Simulation summary

Ga2AlBi3 (I-4m2, tetragonal) was studied in revPBE (remark: doubtful), where its DOS near EF (about ±0.2 eV) equals 0.076 states/eV per atom.

Within PET-OMAD-S (machine-learned potential), anatase TiO2 (-0.5% isotropic strain within the (110) plane) is found to have a V/N of 11 Å³/atom. Experiment gives unstrained TiO2 (I41/amd) a volume of 11.36 Å³/atom (diffraction).